We ran r2SCAN on the (V_{O} + N_{O}) complex in bixbyite In2O3 [Ia-3, no. 206] (remark: the host may rearrange around N_O–v_O(+4)) and found that its metastable (5+/4+) defect level above the top of the valence band is -0.44 eV and its metastable (4+/3+) defect level above the top of the valence band is 0.15 eV.

We ran HSE06 on the point defect N_{O} in rutile GeO2 and found that its (0/-) defect level above the top of the valence band is 2.24 eV and its (0/-) defect level below the bottom of the conduction band is 1.50 eV.

When the point defect Cu_{Be} in BeCu2SiSe4 [I-42m, no. 121] is calculated with r2SCAN with HSE06 band edges, the (0/-) defect level above the top of the valence band is 0.13 eV and the (0/-) defect level below the bottom of the conduction band is 1.57 eV.

We ran r2SCAN on the (11-20) RuSr3O6 surface [R-3, no. 148] (SrO (out of SrO2) termination above SrO2 and 2 O and, on the other side, O (out of SrO2) termination above 2 Sr, SrO2 and SrO2) and found that its mean specific surface energy is 0.80 J/m² and its azimuthally averaged mean surface stress (tensile > 0) is 0.3 N/m.

When the point defect Si_{Al} in Al2GaN3 [Cm, no. 8] (on the 2a site, fractional coordinates 0.67, 0, 0.33) is calculated with DD-RSH-CAM, the (+/0) defect level above the top of the valence band is 5.37 eV and the (+/0) defect level below the bottom of the conduction band is 0.05 eV.

We ran r2SCAN on RbZn4B3O9 [P2/c, no. 13] and found that its mean atomic volume is 12.8 Å³ per atom. Measurements on it find a volume of 12.80 Å³/atom (diffraction).

When the (Sc_{Ga} + Al_{Ga}) complex in alpha-GaN is calculated with r2SCAN, the complex binding energy for Al_{Ga}× + Sc_{Ga}× ⇌ (Al_{Ga}-Sc_{Ga})× (energy cost of separating the pair) is 0.03 eV.

We ran r2SCAN on the dilute point defect Sr_{V} in V8C7 [P4_332, no. 212] (remark: with a chemical potential of -1.21 eV for the replaced atom) and found that its dissolution energy from the elemental solute is 5.45 eV.